Compound; Symmetry; Case; Theory; Remark; Volume per atom [Å³ per atom]; measured
CuAlGe2O6; R3; at 8 GPa; rigid-ion Morse (force field); -; 8.6; -
Pb₄Sb₂O; I4/mmm; -; DFT (PBEsol); -; 27.6; -
Al₇Ag; Cmmm; -; HSE06 hybrid DFT; -; 16.5; -
Zn₂STe; P3m1; +1% uniaxial deformation along [11-20]; DFT (PBEsol); -; 23.5; -
MgBaGe; Pnma; -; GAM; doubtful: it relaxed to a cell whose proportions differ from the given one's by over 8%; 29.8; MgBaGe (P4/nmm): volume 28.42 Å³/atom (diffraction)
AlCoRu; Cmcm; (001)-plane biaxial strain: -0.8%; HSE12; -; 13.1; -
Zn₂AuCaSi; I4mm; -1.2% uniaxial deformation along [100]; r2SCAN meta-GGA; -; 18.5; -
In₃As₂; R-3m; -; HSE12s; -; 24.3; -
Zn₂CdMg₃Se₆; P3m1; -; r2SCAN meta-GGA; -; 25.5; -
GaAl₄As₅; Imm2; -; PET-OMat-S (machine-learned potential); -; 23.6; -
GaSc; P2₁/m; -; HSE06 hybrid DFT; -; 20.1; GaSc (Cmcm): volume 19.98 Å³/atom (diffraction)
indium mononitride; F-43m; (001)-plane biaxial strain: +1.2%; GFN1-xTB (tight binding); -; 17.6; unstrained InN (P63mc): volume 15.39 Å³/atom (diffraction)
B2 GaCo; Pm-3m; -; r2SCAN meta-GGA; -; 11.5; volume 11.98 Å³/atom (diffraction)
BaAs; C2/m; -; SG4; -; 31.8; -
calcium fluorotitanate; Fm-3m; -; HSE06 hybrid DFT; -; 17.6; CaTiF6 (R-3m): volume 16.99 Å³/atom (diffraction)
Ag₆SbAsO₈; P23; -; HSE06 hybrid DFT; -; 15.4; -
NiCu2Sn; Amm2; -; SOGGA; -; 13.1; NiCu2Sn (Fm-3m): volume 13.26 Å³/atom (diffraction)
TeSe₂; R-3m; -; rev-vdW-DF2; -; 28.1; -
alpha-PtTi; -; -; MEAM (force field); -; 15.8; PtTi (Pm-3m): volume 16.26 Å³/atom (diffraction)
In₆AgPt; P-6m2; -; HSE06 hybrid DFT; -; 23.6; -
InNb₂Hf₂; I4/mmm; -; DFT (PBEsol); -; 19.7; -
V₂Zr₄C₃; P31m; -; DFT (PBEsol); -; 14.6; -
SnHf₂; I4/mmm; -; MACE-MPA-0 (machine-learned potential); -; 21.6; -
arsenic; P-3m1; -; DFT-LDA; doubtful: it relaxed to a cell whose proportions differ from the given one's by over 8%; 22.5; As (R-3m): volume 21.30 Å³/atom (4 K, diffraction)
AlTiIrNb; F-43m; -; MS2; not the ground state; 15.7; -
Sn₃Pb₃S₄Se₂; P3m1; -; DFT-LDA; -; 24.6; -
SbAsS₂F₂; Pmn2₁; -; r2SCAN+rVV10; -; 17.5; -
KRbTeSe; P3m1; -; r2SCAN+D3(BJ)-ATM; -; 40.1; -
Al₃PtPd₂; P4/mmm; -; PET-OMat-S (machine-learned potential); -; 14.6; -
Sc₂PSe; P4/mmm; -; rev-vdW-DF2; -; 19.2; -
ZrSiC₂; P6₃mc; -; DFT (PBEsol); -; 13.2; -
GaIr₃YGd; R3m; at 4 gigapascals; r2SCAN meta-GGA; -; 17.5; -